First-principles data

* Ca2N2Pt (#71): r²SCAN volume 15.0 Å³ per atom
* Fe11Si12Zr12 (#6), no spin: r²SCAN volume 15.1 Å³ per atom
* orthorhombic dysprosium aluminate: r2SCAN+rVV10 volume 10.1 Å³ per atom
* Cd4ZnTe5 (I-4): r2SCAN+rVV10 volume 33.2 Å³ per atom
* GeMg23S32Zn8 (#111): r2SCANh volume 22.0 Å³ per atom
* BaIr (#166): r²SCAN volume 36.7 Å³ per atom
* hexagonal zirconium monoxide (#189): r²SCAN volume 12.9 Å³ per atom [measured: ZrO (Fm-3m): volume 12.33 Å³/atom (diffraction)]
* SrLa2WO7 (P21/c): r²SCAN volume 14.2 Å³ per atom
* MgSn(BO3)2 (R-3): r²SCAN volume 9.6 Å³ per atom [measured: volume 9.55 Å³/atom (diffraction)]
* TaReC (P4/nmm): r²SCAN volume 12.4 Å³ per atom
* Pt2Te3 (#166): r2SCAN+D4 volume 24.1 Å³ per atom [measured: volume 23.54 Å³/atom (diffraction)]
* ordered CdTe0.25Se0.75 (#25): r2SCAN+rVV10 volume 29.8 Å³ per atom
* ZrMoN2 (P-6m2): r²SCAN volume 11.1 Å³ per atom
* KNaMg3O4 (Cm): r²SCAN volume 13.5 Å³ per atom
* farringtonite-type cobalt phosphate: HSE volume 12.4 Å³ per atom [measured: volume 12.29 Å³/atom (diffraction)]
* Ca11Cu4In9 (Cmmm): r2SCAN+rVV10 volume 25.1 Å³ per atom
* Pd13Sn2 (#2): r2SCAN+rVV10 volume 15.2 Å³ per atom
* Ac4InTe3 (Cmmm): r²SCAN volume 38.9 Å³ per atom
* Ga4Pd3Y2 (#60): r²SCAN volume 17.9 Å³ per atom
* Cd2Se3Zn (#44): r2SCAN+rVV10 volume 26.2 Å³ per atom
* Al8CoIn3Sb12 (#1): r2SCAN+rVV10 volume 30.1 Å³ per atom
* GdO2Y (#194): BEEF-vdW volume 18.8 Å³ per atom
* Nb (niobium): r²SCAN volume 18.0 Å³ per atom [measured: volume 18.07 Å³/atom (diffraction)]
* Gd3InO6 (#206): r²SCAN volume 15.1 Å³ per atom
* As2LaP3 (#11): r2SCAN+rVV10 volume 21.9 Å³ per atom
* Ga2NdNi (#65): BEEF-vdW volume 19.5 Å³ per atom [measured: volume 19.02 Å³/atom (diffraction)]
* TaCoSi (Pnma): r²SCAN volume 13.0 Å³ per atom
* wurtzite-stannite copper cadmium germanium sulfide (#31): HSE06+D3 volume 19.3 Å³ per atom [measured: volume 19.85 Å³/atom (diffraction)]
* SnHPO3 (tin(II) phosphite) (#14): r2SCAN+rVV10 volume 14.1 Å³ per atom [measured: SnHPO3 (Cc): volume 14.62 Å³/atom (295 K, diffraction)]
* Bi3O2S3 (I4/mmm): r2SCAN+rVV10 volume 20.5 Å³ per atom [measured: volume 20.31 Å³/atom (diffraction)]
* CaO6TeTi (#149): HSEsol volume 12.5 Å³ per atom
* LiI·H2O (Pmma): r2SCAN+rVV10 volume 15.2 Å³ per atom